DFT results

PBEsol predicts that In6P5N (space group C222) has a θ$_{D}$ from elastic constants of 296.6 K.
r2SCAN gives orthorhombic SnGeSi (space group No. 44) a ΔE$_{f}$ of 0.53 eV atom⁻¹.
LDA predicts that tetragonal AgCuIn$_{2}$Se$_{4}$ (space group No. 82) has a ΔE$_{f}$ of -0.39 eV atom⁻¹.
PBEsol predicts that hexagonal MoAs$_{2}$ (space group No. 187) has a mean atomic volume of 18.6 Å³ per atom. Experimentally, MoAs2 (C2) has a volume of 16.77 Å³/atom (diffraction).
PBEsol predicts that rhombohedral InCu$_{3}$O$_{2}$ (space group No. 166) (remark: without LO-TO splitting) has an ω$_{max}$(Γ) of 610 cm⁻¹.
HSE12 gives orthorhombic Sc$_{2}$TiTe$_{4}$ (space group No. 65) a calculated VBM–CBM gap of 0.00 eV.
PBEsol predicts that Mg2GeO4 (space group Fd-3m) (+2% biaxial strain in the (001) plane) (remark: without LO-TO splitting) has an ω$_{max}$(Γ) of 724 cm⁻¹. In experiments on unstrained Mg2GeO4 (Fd-3m), the highest zone-centre phonon is 777 cm⁻¹ (powder, Raman).
PBEsol predicts that tetragonal PtAg$_{3}$ (space group No. 123) has a phonon-limited in-plane resistivity ρ$_{ab}$ at room temperature of 3.227 uOhm cm, a c-axis resistivity due to electron-phonon scattering at room temperature of 3.831 uOhm cm, an EPC constant λ of 0.174 and an electron MFP at room temperature of 30.17 nm.
DD-r²SCANH predicts that F (space group Cmce) (at 2 GPa) has a calculated VBM–CBM gap of 12.13 eV.
r2SCAN predicts that orthorhombic MgLuNO (space group No. 26) (keeping the MgLaNO lattice) has a lowest Γ-point phonon frequency excluding acoustic modes (imaginary reported as negative) of 92.95 cm⁻¹, an average high-frequency dielectric constant of 4.509 and a long-wavelength refractive index n$_{∞}$ averaged over polarisation directions of 2.123.
r2SCAN gives hexagonal Y$_{3}$IrCu$_{2}$Al$_{3}$ (space group No. 189) a ΔE$_{f}$ of -0.64 eV atom⁻¹.
vdW-DF3-opt2 predicts that triclinic CuAgAl$_{2}$C$_{2}$O$_{2}$Cl$_{8}$ (space group No. 1) (-0.75% strain applied along the [010] axis) has a calculated VBM–CBM gap of 3.58 eV.
PBEsol predicts that orthorhombic Ba$_{3}$Ti$_{2}$O$_{7}$ (space group No. 42) (-1.5% strain applied along the [010] axis) has a strain energy of 1.624 meV/atom and a σ$_{uniaxial}$ (tensile > 0) of -2.483 GPa.
HSE06 predicts that Rb2HgBr3Cl (space group Cm) has a mean atomic volume of 36.5 Å³ per atom.
rVV10 gives rhombohedral Ca$_{3}$Sb$_{2}$S$_{4}$Te$_{2}$ (space group No. 166) a c$_{13}$ of 25.70 GPa, a c$_{33}$ of 57.05 GPa, a c$_{44}$ of 23.12 GPa and a Poisson's ratio (Voigt–Reuss–Hill average) of 0.253.
DD-r²SCANH gives monoclinic Cd$_{3}$ZnS$_{3}$Te (space group No. 6) (under biaxial strain of +1% in the (010) plane) a calculated VBM–CBM gap of 2.05 eV.
r2SCAN predicts that rhombohedral SrSnO$_{3}$ (space group No. 148) has a mean atomic volume of 14.8 Å³ per atom. As measured, SrSnO3 (Pnma) has a volume of 13.07 Å³/atom (diffraction).
HSE06+D3 gives Te2Se (space group P63mc) (+3% uniaxial strain along [1-100]) a calculated direct band gap of 0.814 eV, a strain energy of 4.643 meV/atom and a σ$_{uniaxial}$ (tensile > 0) of 1.608 GPa.
PBEsol predicts that monoclinic Al$_{2}$Ga$_{2}$GeO$_{8}$ (space group No. 12) has an average high-frequency dielectric constant of 3.587 and a long-wavelength refractive index n$_{∞}$ averaged over polarisation directions of 1.894.
rev-vdW-DF2 gives rhombohedral Ge$_{4}$Sn (space group No. 160) (remark: doubtful: it includes the strain energy of another functional's geometry) a ΔE$_{f}$ of 0.05 eV atom⁻¹.
r2SCAN predicts that Ga2NP (space group P3m1) (+2.4% biaxial strain in the (10-10) plane) (remark: doubtful: the average over energy may be far from the value at the Fermi level itself, and can even change the other way) has a mean density of states in a window of roughly ±0.2 eV centred on E$_{F}$ of 0.064 states/eV per atom.
PBE0 gives CaGa2O4 (space group Fd-3m) a calculated VBM–CBM gap of 5.20 eV.
r2SCAN predicts that MgYAuGa (space group F-43m) (+2% uniaxial strain along [110]) has a mean atomic volume of 20.5 Å³ per atom.
rVV10 gives orthorhombic CuSnO$_{3}$ (space group No. 51) a mean atomic volume of 12.2 Å³ per atom.